formula, space group, method, V/N [Å³ per atom], expt.
AlH6Y, "R-3m, No. 166", PET-MAD-S 1.6 (machine-learned potential), 8.3, -
SrZnO2, R-3m, DFT-PBEsol, 18.4, SrZnO2 (Pnma): volume 13.90 Å³/atom (diffraction)